BaSrZn2SiGa [P3m1]
functional: PET-MAD-S 1.6 (machine-learned potential)
formation energy per atom: -0.5 eV atom⁻¹

TaWMoAs3 [R3], on the lattice of TaWMoP3
functional: DFT-PBEsol
density of states N(E) averaged over approximately EF ± 0.2 eV: 0.479 states/eV per atom

MgPt4AgSb [P4/mmm]
functional: PET-OMat-S (machine-learned potential)
formation energy per atom: -0.4 eV atom⁻¹

MgCN2 [P63/mmc]
functional: OFR2
calculated band gap: 3.6 eV

Ta2CSeTe [Cm]
functional: r2SCAN+D3(BJ)
average volume per atom: 18 Å^3/atom

BaSrAuSb [F-43m]
functional: DFT (LDA)
calculated smallest direct gap: 0.810 eV

CoPt2NiSi2 [R3m]
functional: DFT-PBEsol
remark: without LO-TO splitting
highest-frequency Γ mode without LO–TO splitting: 393 cm-1

LaFeCo2 [C2/m]
functional: DFT-r2SCAN
density of states N(E) averaged over approximately EF ± 0.4 eV: 0.869 states/eV per atom
spin polarization around the Fermi energy: -46.99 %
highest Γ-point phonon frequency of the simulation cell: 295.5 cm-1
max. atomic spin moment ms: 2.666 μ_B

HfSSe [P3m1], at 4 GPa
functional: DFT (LDA)
average volume per atom: 20 Å^3/atom

NbO [Pm-3m], +1% uniaxial strain along [111]
functional: N12
average volume per atom: 12 Å^3/atom
observed: unstrained NbO (Pm-3m): volume = 12.44 Å³/atom (diffraction)

Cu2HfS3 [P21/m]
functional: DFT-PBEsol
remark: doubtful
electron band mass: 0.88 m₀

ordered Si1.5Ge0.5N2O [P1]
functional: DFT-r2SCAN
average volume per atom: 12 Å^3/atom

Ca2Al2Se5 [P-3m1]
functional: HSE06+D3
lowest optical phonon frequency at Γ (imaginary shown as negative): 35.14 cm-1

FrCoF6 [R-3]
functional: DFT-PBEsol
density of states N(E) averaged over approximately EF ± 0.2 eV: 0.938 states/eV per atom
spin polarization around the Fermi energy: -100 %
Voigt–Reuss–Hill shear modulus: 4.59 GPa
VRH-averaged elastic modulus E: 11.93 GPa
single-crystal elastic constant C11: 17.45 GPa
single-crystal elastic constant C12: 4.78 GPa

Sc2MnOs2Sn [P-3m1]
functional: PBEsol+SOC
density of states N(E) averaged over approximately EF ± 0.2 eV: 0.445 states/eV per atom
max. atomic spin moment ms: 3.143 μ_B
maximum absolute local orbital moment: 0.034 μ_B

Al3P2As [Imm2], +1.5% biaxial strain in the (100) plane
functional: DFT-HSE06
calculated band gap: 2.0 eV